DFT-PBE predicts that Zn4As2S in P4/mmm has a volume of 19.9 Å³/atom.

GFN1-xTB (tight binding) predicts that CSi2N4 in P2_1/m has a longitudinal speed of sound in a polycrystal of 11.21 km/s, a transverse speed of sound in a polycrystal of 5.900 km/s and an elastic Debye temperature of 932.2 K.

PBE+D3(BJ) gives WMoS3Te in P3m1 a lowest optical phonon at the zone centre (negative if imaginary) of 34.64 cm⁻¹.

DFT-PBEsol gives AuLiGa in F-43m (on the lattice of AuZnGa) a mean distance to the nearest neighbour of 2.606 Å and a mean distance from the Li site to its 4 nearest neighbours of 2.606 Å.

DFT-r2SCAN predicts that Cs2SnI6 (cesium tin(IV) iodide) in Fm-3m (under uniaxial strain of +2% in the [001] direction) has a density of 4.553 g/cm³, a mean distance to the nearest neighbour of 3.169 Å, a shortest distance from I to its first shell of neighbours of 2.882 Å, a longest distance from I to its first shell of neighbours of 2.896 Å and a mean transverse strain of -0.603 %.

DFT (LDA) predicts that Au4C3 in R-3m has a density of states within about 0.2 eV of the Fermi level of 0.421 states/eV per atom.

DFT-PBEsol gives ordered Ge0.25Si0.75C in R3m (under 5 GPa) a change in volume of -2.813 %.

HSE03 predicts that Pb3Hf2SnO9 in P4mm has a theoretical band gap of 3.35 eV.

MACE-MPA-0 (machine-learned potential) gives ordered InP0.5As0.5 in P-4m2 (remark: without LO-TO splitting) a highest zone-center phonon of 288 cm-1.

PET-OMat-S+D3(BJ) (machine-learned potential) gives 2H-WSSe a lowest optical phonon at the zone centre (negative if imaginary) of 23.35 cm⁻¹.

PET-MAD-S 1.6 (machine-learned potential) gives Al3AsSb2 in Imm2 a bulk modulus of 55 GPa.

SevenNet-0 (machine-learned potential) predicts that RbKRe4As4 in C2/m (remark: doubtful: it relaxed to a cell whose proportions differ from the given one's by over 8%) has a volume of 23.8 Å³/atom.

r²SCAN+rVV10 gives MgCdPb2O4 in I4mm (under biaxial strain of +1.6% in the (001) plane, other dimensions fixed) a hole mass (harmonic mean over directions) of 1.021 m_e, an energy relative to the unstrained cell of 4.639 meV/atom and a mean in-plane stress, positive in tension of 2.562 GPa.

PET-OMat-S (machine-learned potential) predicts that Mg7PbSe6Te2 in Amm2 has a volume of 30.3 Å³/atom.

DFT (LDA) predicts that Ta3N5 (tantalum(V) nitride) in Imm2 (under biaxial strain of +3% in the (001) plane) has an electron effective mass of 0.40 m_e.

PET-MAD-S 1.6 (machine-learned potential) predicts that GeHf5N8 in Pm has a formation energy of -1.45 eV/atom.

DFT-PBEsol predicts that Al2V3Mo3 in Pmm2 has a density of states within about 0.2 eV of the Fermi level of 1.011 states/eV per atom.

rev-vdW-DF2 predicts that ordered GeS0.25Se0.75 in Pm (under biaxial strain of -0.8% in the (001) plane) has a lattice constant a of 4.354 Å, a lattice constant b of 3.807 Å, a lattice constant c of 10.94 Å, a density of 5.124 g/cm³, a mean distance to the nearest neighbour of 2.538 Å and a shortest distance from Ge to its first shell of neighbours of 2.437 Å.

DFT-PBEsol predicts that NbZrSi2O8 in I-4m2 (under biaxial strain of +3% in the (110) plane, other dimensions fixed) has a density of states within about 0.4 eV of the Fermi level of 0.265 states/eV per atom and a mean in-plane stress, positive in tension of 14.12 GPa.

PET-MAD-S 1.6 (machine-learned potential) predicts that WC-type tantalum carbide has a volume of 11.6 Å³/atom. In the lab, TaC (Fm-3m) shows a volume of 11.04 Å³/atom (diffraction).

DFT-PBEsol predicts that Ni2GaAs in Pmc2_1 (under biaxial strain of -1% in the (001) plane) has a density of states within about 0.2 eV of the Fermi level of 0.336 states/eV per atom, an energy relative to the unstrained cell of 1.357 meV/atom and a mean in-plane stress, positive in tension of -1.719 GPa.

DFT-PBEsol predicts that LaIrP in I4_1md (under biaxial strain of -1.5% in the (110) plane) (remark: without LO-TO splitting) has a highest zone-center phonon of 359 cm-1.

PET-OMAD-S (machine-learned potential) gives SnSi5 in Imm2 (under biaxial strain of -2% in the (001) plane) an energy relative to the unstrained cell of 6.642 meV/atom and a mean in-plane stress, positive in tension of -2.473 GPa.

PET-OMat-S+D3(BJ) (machine-learned potential) predicts that PbTiBr6 in R3 has a formation energy of -1.34 eV/atom.

DFT-PBEsol gives Ta2S5 in Pmmn (remark: doubtful) a static dielectric constant of 15.2.

DFT-PBEsol gives ordered Ge1.5Sn1.5N4 in R-3m a hole mass (harmonic mean over directions) of 0.685 m_e, a shear modulus (Hill average) of 129.9 GPa, a Young's modulus (Hill average) of 319.8 GPa, an elastic constant C11 of 385.3 GPa and an elastic constant C12 of 108.1 GPa.

DFT-r2SCAN predicts that CuIn2 in P-3m1 (remark: without LO-TO splitting) has a highest zone-center phonon of 174 cm-1.

DFT-HSE06 gives Ga3P2As in P3m1 a theoretical band gap of 1.68 eV.

DFT-HSE06 predicts that Sr2RuNbO6 in P4/mmm has a magnetic moment of 0.11 μB/atom.

RPBE gives RuSi2 in Fm-3m a density of states within about 0.2 eV of the Fermi level of 0.789 states/eV per atom and a mean Fermi velocity of 5.363 10⁵ m/s.

RPBE predicts that HfZr3O8 in I-42m (-3.6% biaxial strain in the (001) plane) has a theoretical band gap of 4.26 eV.

MEAM (force field) gives L10 NiPd (under +2.4% shear between [100] and [001]) an energy relative to the unstrained cell of 2.176 meV/atom and a shear stress of 2.213 GPa.